First-principles data

Cu$_{3}$AsS$_{4}$ in Pm, monoclinic was studied in r²SCAN, where its calculated density equals 4.452 g/cc and its average nearest-neighbor distance ⟨d$_{NN}$⟩ equals 2.253 Å. Experimentally, Cu3AsS4 (enargite, Pmn21) has a density of 4.5 g/cm³.
In$_{2}$BNP$_{2}$ in Cm, monoclinic was studied in r²SCAN, where its calculated density equals 5.121 g/cc, its average nearest-neighbor distance ⟨d$_{NN}$⟩ equals 1.936 Å, its cell length a equals 11.85 Å, its cell length b equals 3.600 Å, its c-axis lattice parameter equals 5.295 Å and its interaxial angle β in the conventional cell equals 114.7 degrees.
Within r²SCAN, In$_{5}$GaAl$_{2}$N$_{4}$Sb$_{4}$ in Pm, monoclinic is found to have a calculated density of 5.769 g/cc, an average nearest-neighbor distance ⟨d$_{NN}$⟩ of 2.202 Å, a cell length a of 6.847 Å, a cell length b of 3.911 Å, a c-axis lattice parameter of 13.52 Å and an interaxial angle β in the conventional cell of 99.51 degrees.
KBe2BO3H2 in R32 was studied in r²SCAN, where its calculated density equals 1.960 g/cc, its average nearest-neighbor distance ⟨d$_{NN}$⟩ equals 1.552 Å, its cell length a equals 4.440 Å, its c-axis lattice parameter equals 17.56 Å and its H-site bond distance averaged over the first neighbor shell equals 1.438 Å.
Within r²SCAN, Hg$_{5}$S$_{2}$Se$_{2}$Te in C2/m, monoclinic is found to have a calculated density of 9.293 g/cc, an average nearest-neighbor distance ⟨d$_{NN}$⟩ of 2.699 Å, a cell length a of 13.67 Å, a cell length b of 4.075 Å, a c-axis lattice parameter of 10.00 Å and an interaxial angle β in the conventional cell of 119.8 degrees.
Within PBEsol, intermetallic NiRhPdGa in F$\bar{4}$3m, cubic (-1% biaxial strain in the (001) plane) is found to have a calculated density of 10.80 g/cc, an average nearest-neighbor distance ⟨d$_{NN}$⟩ of 2.565 Å, a d$_{min}$(Pd–first shell) of 2.565 Å, a longest Pd–X distance (X = first-shell neighbor) of 2.565 Å and a lattice strain Δd/d$_{0}$ of the (001) planes of 1.800 %.
hafnium titanium rhodium germanide (Hf$_{3}$TiRh$_{4}$Ge$_{4}$) in Pm, monoclinic was studied in r²SCAN, where its calculated density equals 11.09 g/cc, its average nearest-neighbor distance ⟨d$_{NN}$⟩ equals 2.569 Å, its cell length a equals 6.488 Å, its cell length b equals 3.945 Å, its c-axis lattice parameter equals 7.522 Å and its interaxial angle β in the conventional cell equals 90.23 degrees.
lithium silicide (Li$_{8}$Si) in I4/mmm, tetragonal was studied in r²SCAN, where its calculated density equals 0.892 g/cc, its average nearest-neighbor distance ⟨d$_{NN}$⟩ equals 2.596 Å, its cell length a equals 8.419 Å, its c-axis lattice parameter equals 4.391 Å and its avg. NN distance at the Li site (12 neighbors) equals 2.931 Å.
Within r²SCAN, MgPbSn2Te4 in Cmmm is found to have a calculated density of 6.468 g/cc and an average nearest-neighbor distance ⟨d$_{NN}$⟩ of 3.096 Å.
IrAgNi2Al4 in R-3m was studied in r²SCAN, where its calculated density equals 8.218 g/cc, its average nearest-neighbor distance ⟨d$_{NN}$⟩ equals 2.517 Å, its cell length a equals 4.212 Å, its c-axis lattice parameter equals 20.73 Å and its avg. NN distance at the Ag site (8 neighbors) equals 2.616 Å.
intermetallic W$_{3}$Ta$_{2}$TiAl$_{2}$ in Pm, monoclinic was studied in r²SCAN, where its calculated density equals 13.11 g/cc, its average nearest-neighbor distance ⟨d$_{NN}$⟩ equals 2.578 Å, its cell length a equals 4.988 Å, its cell length b equals 5.089 Å, its c-axis lattice parameter equals 5.067 Å and its interaxial angle β in the conventional cell equals 90.74 degrees.
Within r²SCAN, VMoP2 in P63/mmc is found to have a calculated density of 6.268 g/cc, an average nearest-neighbor distance ⟨d$_{NN}$⟩ of 2.406 Å, a cell length a of 3.186 Å, a c-axis lattice parameter of 12.59 Å and an avg. NN distance at the V site (6 neighbors) of 2.392 Å.
Within r²SCAN, InGa2AlSb4 in Aem2 is found to have a calculated density of 5.227 g/cc, an average nearest-neighbor distance ⟨d$_{NN}$⟩ of 2.681 Å, a cell length a of 8.853 Å, a cell length b of 8.831 Å and a c-axis lattice parameter of 12.49 Å.
Within PBEsol, intermetallic SrPtAu$_{4}$ in P$\bar{6}$m2, hexagonal is found to have a calculated density of 14.70 g/cc, an average nearest-neighbor distance ⟨d$_{NN}$⟩ of 2.837 Å, a cell length a of 5.575 Å, a c-axis lattice parameter of 4.495 Å and an Au-site bond distance averaged over the first neighbor shell of 2.774 Å.
lead tantalum niobium oxide (Pb$_{2}$TaNbO$_{7}$) in Amm2, orthorhombic was studied in r²SCAN, where its calculated density equals 8.591 g/cc, its average nearest-neighbor distance ⟨d$_{NN}$⟩ equals 2.050 Å, its cell length a equals 5.764 Å, its cell length b equals 3.991 Å, its c-axis lattice parameter equals 26.89 Å and its Pb-site bond distance averaged over the first neighbor shell equals 2.710 Å.
Within PBEsol, intermetallic WCo$_{7}$ in Fm$\bar{3}$m, cubic (+1% biaxial strain in the (001) plane) is found to have a calculated density of 11.31 g/cc, an average nearest-neighbor distance ⟨d$_{NN}$⟩ of 2.483 Å, a d$_{min}$(W–first shell) of 2.483 Å, a longest W–X distance (X = first-shell neighbor) of 2.511 Å and a lattice strain Δd/d$_{0}$ of the (001) planes of -1.298 %.
Within r²SCAN, In$_{2}$Al$_{2}$N$_{3}$Sb in R3m, rhombohedral is found to have a calculated density of 5.603 g/cc, an average nearest-neighbor distance ⟨d$_{NN}$⟩ of 2.079 Å, a cell length a of 3.225 Å, a c-axis lattice parameter of 44.17 Å and an avg. NN distance at the N site (4 neighbors) of 2.015 Å.
Within HSE06, calcite-type aluminium orthoborate in R$\bar{3}$c, rhombohedral is found to have a calculated density of 3.609 g/cc, an average nearest-neighbor distance ⟨d$_{NN}$⟩ of 1.485 Å, a cell length a of 4.460 Å, a c-axis lattice parameter of 13.75 Å and an avg. NN distance at the Al site (6 neighbors) of 1.924 Å. In experiments on AlBO3 (R-3c), a = 4.464, c = 13.745 Å (X-ray diffraction at ambient conditions).
Within r²SCAN, intermetallic Ti$_{2}$MoRh in P4/mmm, tetragonal (P4/mmm order with 67% unlike pairs) is found to have a calculated density of 8.104 g/cc and an average nearest-neighbor distance ⟨d$_{NN}$⟩ of 2.696 Å.
Within r²SCAN, B$_{5}$N$_{4}$P in Imm2, orthorhombic is found to have a calculated density of 3.363 g/cc, an average nearest-neighbor distance ⟨d$_{NN}$⟩ of 1.609 Å, a cell length a of 2.692 Å, a cell length b of 13.60 Å, a c-axis lattice parameter of 3.804 Å and an avg. NN distance at the P site (4 neighbors) of 1.843 Å.
Within PBEsol, ordered In$_{0.25}$Al$_{0.75}$As in Cmmm, orthorhombic is found to have a calculated density of 5.327 g/cc and an average nearest-neighbor distance ⟨d$_{NN}$⟩ of 2.637 Å.
Within PBEsol, intermetallic TiAg$_{4}$Cu$_{5}$ in P3m1, trigonal is found to have a calculated density of 9.343 g/cc, an average nearest-neighbor distance ⟨d$_{NN}$⟩ of 2.626 Å, a cell length a of 2.732 Å, a c-axis lattice parameter of 21.92 Å and an avg. NN distance at the Ti site (12 neighbors) of 2.760 Å.
BTe in Fmm2 was studied in HSE06+D3, where its calculated density equals 5.520 g/cc, its average nearest-neighbor distance ⟨d$_{NN}$⟩ equals 1.998 Å, its cell length a equals 3.528 Å, its cell length b equals 15.47 Å, its c-axis lattice parameter equals 6.104 Å and its avg. NN distance at the Te site (3 neighbors) equals 2.285 Å.
Within r²SCAN, scandium hafnium nitride (Sc$_{3}$Hf$_{2}$N$_{4}$) in R$\bar{3}$m, rhombohedral is found to have a calculated density of 7.826 g/cc, an average nearest-neighbor distance ⟨d$_{NN}$⟩ of 2.240 Å, a cell length a of 3.198 Å, a c-axis lattice parameter of 39.38 Å and an avg. NN distance at the Hf site (6 neighbors) of 2.253 Å.